DFT results

Compound  Space group  System  experiment  Method  Remark  Result
NiCrF6  R-3, #148  -  -  MGGAC  -  largest spin moment on one atom 1.924 μB
La2CoNiO6  R-3  +3.6% shear strain between [11-20] and [1-100]  -  HSE06 hybrid DFT  -  largest spin moment on one atom 1.576 μB
Mn3HgTe4  P1, #1  uniaxial [010] strain of +1.5%  -  HSE06 hybrid DFT  -  largest spin moment on one atom 4.485 μB
Ag2CoSiO4  I-42m  -  -  LDA+U+SOC  -  largest spin moment on one atom 2.674 μB; largest orbital moment on one atom, in size 0.230 μB
FeC2N2S2  C2/m, #12  uniaxial [100] strain of -0.75%  unstrained FeC2N2S2 (C2/m): ordered moment 4.95 μB (for Fe, 10 K, neutron powder diffraction)  r2SCAN meta-GGA  not the ground state  largest spin moment on one atom 3.388 μB
Rb2CrF5  P4/mmm  +1.5% biaxial strain in the (001) plane  -  PBEsol+U  -  largest spin moment on one atom 2.923 μB
VGaF6  R-3, #148  (0001) plane strained biaxially by +0.75%  -  DFT-LDA  doubtful: it relaxed to a cell whose proportions differ from the given one's by over 8%  largest spin moment on one atom 1.799 μB; energy relative to the unstrained cell 0.342 meV/atom; mean in-plane stress, positive in tension 0.679 GPa
CoCu2SiSe4  I-42m, #121  -  -  r2SCAN meta-GGA  not the ground state  largest spin moment on one atom 2.366 μB
Zn5NiO6  C2/m, #12  +3% [100]/[010] shear strain  -  r2SCAN meta-GGA  -  largest spin moment on one atom 1.659 μB; energy relative to the unstrained cell 2.184 meV/atom; shear stress 2.427 GPa
L12 MnNi3  Pm-3m  +2% uniaxial strain along [001]  unstrained MnNi3 (Pm-3m): ordered moment 3.2 μB (for Mn, ordered alloy)  HISS  -  largest spin moment on one atom 4.068 μB
NaOsF6  R-3, #148  -  -  r2SCAN meta-GGA  -  largest spin moment on one atom 1.672 μB
NdHI2  P63/mmc, #194  +0.75% [11-20]/[0001] shear strain  -  r2SCANh  -  largest spin moment on one atom 2.717 μB